Formula & Symmetry & System & Method & Remark & Result & measured \\
\hline
ordered RbAg3Sn0.5Ge0.5 & R3m & - & r²SCAN-L & doubtful: it includes the strain energy of another functional's geometry & formation energy 0.0 eV per atom & - \\
Al5PtNi2 & I4/mmm & - & DFT (PBEsol) & - & density of states within about 0.2 eV of the Fermi level 0.262 states/eV per atom; shear modulus (Hill average) 64.02 GPa; Young's modulus (Hill average) 168.8 GPa; elastic constant C11 241.9 GPa; elastic constant C12 99.76 GPa; elastic constant C13 130.0 GPa & - \\
Hf2TaTiO8 & C222 & - & hybrid DFT (HSE06) & - & calculated band gap 2.1 eV & - \\
MnSn2TaO8 & Cmm2 & - & hybrid DFT (HSE06) & doubtful: it includes the strain energy of another functional's geometry & energy relative to the Cmmm order 8.025 meV/atom & - \\
AgCu8 & C2/m & - & DFT (r2SCAN) & - & volume 12 Å³ per atom & - \\
FeS & P6_3/mmc & - & hybrid DFT (HSE06) & doubtful & calculated smallest direct gap 1.061 eV & FeS (P-62c): band gap = 0.1 eV (p-type) \\
CsNa2TaSe3O & Cm & - & hybrid DFT (HSE06) & - & formation energy -1.5 eV per atom & - \\
Ta2MoS4Se2 & P-6m2 & (0001) plane strained biaxially by -3% & rev-vdW-DF2 & - & reflectance at 589 nm 37.07 %; refractive index at 589 nm 3.933; extinction coefficient at 589 nm 0.815; refractive index at 193 nm 2.008; extinction coefficient at 193 nm 2.262 & - \\
C10H6O6 & C2/c & at 1.5 GPa & r²SCAN+D3(BJ) & - & volume 9 Å³ per atom & C10H6O6 (C2/c) at ambient pressure: volume = 10.47 Å³/atom (296 K, diffraction) \\
Mo3Sb & Pm-3n & (001) plane strained biaxially by +1% & PET-MAD-S 1.6 (machine-learned potential) & - & volume 17 Å³ per atom & - \\
palmierite-type Sr3V2O8 & - & ε_biax = +2% in the (10-10) plane, all other strains zero & hybrid DFT (HSE06) & - & calculated band gap 5.3 eV & unstrained Sr3V2O8 (R-3m): optical gap = 3.75 eV (powder, diffuse reflectance edge) \\
YNi3Si2 & P6/mmm & - & AM05 & - & volume 14 Å³ per atom & - \\